Y4Zr3O12 (P-1) by DFT-r2SCAN → shear modulus 78.1 GPa, Young's modulus 203 GPa, Poisson ratio 0.30, density 5.45 g/cm³, hydrostatic bulk modulus 170 GPa, universal anisotropy index 0.30
ZrSi2 (Fddd) by DFT-r2SCAN → shear modulus 101 GPa, Young's modulus 243 GPa, Poisson ratio 0.20, density 4.92 g/cm³, hydrostatic bulk modulus 131 GPa, universal anisotropy index 0.37 [expt.: ZrSi2 (Cmcm): Poisson's ratio = 0.22; ZrSi2 (orthorhombic, Cmcm): Young's modulus = 270 GPa; ZrSi2 (phase not stated): density = 4.88 g/cm³ (orthorhombic)]
K2Y2ZrSe6 (C2/m) by r²SCAN+rVV10 → shear modulus 22.4 GPa, Young's modulus 55.4 GPa, Poisson ratio 0.23, density 4.17 g/cm³, hydrostatic bulk modulus 33.2 GPa, universal anisotropy index 0.91
Mg4CuAg (I422) by DFT-r2SCAN → shear modulus 20.0 GPa, Young's modulus 53.8 GPa, Poisson ratio 0.35, density 3.89 g/cm³, hydrostatic bulk modulus 57.9 GPa, universal anisotropy index 5.0
TaB (Cmcm) by DFT-r2SCAN → shear modulus 228 GPa, Young's modulus 547 GPa, Poisson ratio 0.20, density 14.2 g/cm³, hydrostatic bulk modulus 301 GPa, universal anisotropy index 0.10 [expt.: density = 14 g/cm³ (ceramic, listed as bulk density), bulk modulus = 302 GPa (compression measurement)]
Hf4In2CP (P-3m1) by DFT-r2SCAN → shear modulus 80.2 GPa, Young's modulus 198 GPa, Poisson ratio 0.24, density 10.8 g/cm³, hydrostatic bulk modulus 126 GPa, universal anisotropy index 0.06
Sc2Mg2CuAu2Zn (P-4m2) by DFT-r2SCAN → shear modulus 39.3 GPa, Young's modulus 103 GPa, Poisson ratio 0.32, density 7.82 g/cm³, hydrostatic bulk modulus 93.6 GPa, universal anisotropy index 1.5
Y2Ni2Si (Immm) by DFT-r2SCAN → shear modulus 40.7 GPa, Young's modulus 108 GPa, Poisson ratio 0.33, density 6.04 g/cm³, hydrostatic bulk modulus 102 GPa, universal anisotropy index 0.98
NaB6C6N12H30I (R-3) by r²SCAN+rVV10 → shear modulus 7.4 GPa, Young's modulus 19.3 GPa, Poisson ratio 0.30, density 1.45 g/cm³, hydrostatic bulk modulus 15.8 GPa, universal anisotropy index 0.12
La2Fe2C3 (C2/m) by DFT-r2SCAN → shear modulus 52.8 GPa, Young's modulus 135 GPa, Poisson ratio 0.28, density 6.79 g/cm³, hydrostatic bulk modulus 101 GPa, universal anisotropy index 0.94
Ba5Tm8Zn4O21 (I4/m) by DFT-r2SCAN → shear modulus 66.4 GPa, Young's modulus 172 GPa, Poisson ratio 0.29, density 8.41 g/cm³, hydrostatic bulk modulus 138 GPa, universal anisotropy index 0.65
NaSc3(H2PO3)6(HPO3)2 (P-1) by DFT-r2SCAN → shear modulus 18.2 GPa, Young's modulus 45.5 GPa, Poisson ratio 0.25, density 2.32 g/cm³, hydrostatic bulk modulus 24.6 GPa, universal anisotropy index 3.6
NaCu2(SeO4)2(OH)2 (C2/m) by DFT-r2SCAN → shear modulus 24.7 GPa, Young's modulus 63.3 GPa, Poisson ratio 0.28, density 4.03 g/cm³, hydrostatic bulk modulus 47.3 GPa, universal anisotropy index 0.49
Ba3CuTe2O9 (P-3m1) by DFT-r2SCAN → shear modulus 42.9 GPa, Young's modulus 115 GPa, Poisson ratio 0.34, density 6.78 g/cm³, hydrostatic bulk modulus 119 GPa, universal anisotropy index 2.3
La3SnC (Pm-3m) by DFT-r2SCAN → shear modulus 43.7 GPa, Young's modulus 107 GPa, Poisson ratio 0.23, density 6.38 g/cm³, hydrostatic bulk modulus 65.6 GPa, universal anisotropy index 0.13
TaRuPt2 (P4/mmm) by DFT-r2SCAN → shear modulus 155 GPa, Young's modulus 396 GPa, Poisson ratio 0.28, density 18.5 g/cm³, hydrostatic bulk modulus 298 GPa, universal anisotropy index 0.32
BaMn2C2 (I4/mmm) by DFT-r2SCAN → shear modulus 49.5 GPa, Young's modulus 125 GPa, Poisson ratio 0.26, density 5.89 g/cm³, hydrostatic bulk modulus 87.2 GPa, universal anisotropy index 2.2
Sc2MgZn2 (P4/mbm) by DFT-r2SCAN → shear modulus 45.1 GPa, Young's modulus 112 GPa, Poisson ratio 0.24, density 4.15 g/cm³, hydrostatic bulk modulus 71.0 GPa, universal anisotropy index 1.0
beta-YPS (C2/m) by DFT-r2SCAN → shear modulus 62.4 GPa, Young's modulus 164 GPa, Poisson ratio 0.32, density 4.01 g/cm³, hydrostatic bulk modulus 145 GPa, universal anisotropy index 1.4 [expt.: shear modulus = 65 GPa, Young's modulus = 188 GPa (beta (type C), ceramic, 300 K, nanoindentation), Poisson's ratio = 0.32, density = 4.05 g/cm³ (keiviite, monoclinic, thortveitite group); Y2Si2O7 (γ, P21/c): bulk modulus = 112 GPa (ceramic)]
CaLa4Y2 (R-3m) by DFT-r2SCAN → shear modulus 17.9 GPa, Young's modulus 43.4 GPa, Poisson ratio 0.21, density 4.88 g/cm³, hydrostatic bulk modulus 25.3 GPa, universal anisotropy index 1.3
Ti6AlSi (P-6m2) by DFT-r2SCAN → shear modulus 43.5 GPa, Young's modulus 117 GPa, Poisson ratio 0.35, density 4.44 g/cm³, hydrostatic bulk modulus 130 GPa, universal anisotropy index 3.1
LaYPdGa (Amm2) by DFT-r2SCAN → shear modulus 24.6 GPa, Young's modulus 66.0 GPa, Poisson ratio 0.34, density 6.67 g/cm³, hydrostatic bulk modulus 68.1 GPa, universal anisotropy index 0.36
Y2RhSe (Cmcm) by DFT-r2SCAN → shear modulus 37.4 GPa, Young's modulus 98.0 GPa, Poisson ratio 0.31, density 6.51 g/cm³, hydrostatic bulk modulus 85.8 GPa, universal anisotropy index 0.74
BaZr(BO3)2 (barium zirconium borate) (R-3) by DFT-r2SCAN → shear modulus 41.0 GPa, Young's modulus 108 GPa, Poisson ratio 0.32, density 4.37 g/cm³, hydrostatic bulk modulus 84.3 GPa, universal anisotropy index 3.4